compound  space group  case  method  remark  result  experimental value
MnO<sub>2</sub>  Pnnm  -  PBE+D3(BJ)  not the ground state  volume 9.4 Å³/atom  MnO2 (P42/mnm): volume = 9.21 Å³/atom (diffraction)
Pd<sub>2</sub>GeAl  C222  on the lattice of Pd2GeSi  BLYP  -  density of states within about 0.2 eV of the Fermi level 0.462 states/eV per atom; mean Fermi velocity 5.755 10⁵ m/s  -
AlIn<sub>2</sub>BN<sub>4</sub>  Cm  -  DFT (PBEsol)  -  volume 11.4 Å³/atom  -
tetragonal ZrO<sub>2</sub>  -  +3.6% biaxial strain in the (001) plane, other dimensions held  DFT (PBE)  -  mean distance to the nearest neighbour 2.110 Å; shortest distance from Zr to its first shell of neighbours 2.110 Å; longest distance from Zr to its first shell of neighbours 2.110 Å  -
PtRh  R-3m  -  DFT (PBE)  -  density of states within about 0.2 eV of the Fermi level 1.798 states/eV per atom; mean Fermi velocity 4.097 10⁵ m/s  -
Mn<sub>2</sub>NaKO<sub>3</sub>  P2<sub>1</sub>2<sub>1</sub>2<sub>1</sub>  -  PBE+U  -  energy of formation -1.77 eV/atom  -
InB3N2As2  R3m  -  PET-OMat-S (machine-learned potential)  -  volume 12.6 Å³/atom  -
Ti<sub>3</sub>Sr<sub>2</sub>BaO<sub>9</sub>  P-3m1  -  DFT (PBEsol)  -  theoretical band gap 1.80 eV  -
CdMgSSe  Pmm2  on the lattice of MgZnSSe  HSE06@PBE  -  theoretical band gap 2.83 eV  -
AlIn<sub>2</sub>P<sub>2</sub>As  P3m1  -1.5% biaxial strain in the (0001) plane  DFT (PBE)  -  strain normal to the (0001) plane 0.815 %  -
LaSbO3  P21/m  on the lattice of LaAsO3  r2SCAN+rVV10  -  theoretical band gap 1.37 eV  -
Ti<sub>3</sub>ZrO<sub>8</sub>  C222  +3% biaxial strain in the (010) plane  rigid-ion Morse (force field)  -  volume 12.4 Å³/atom  -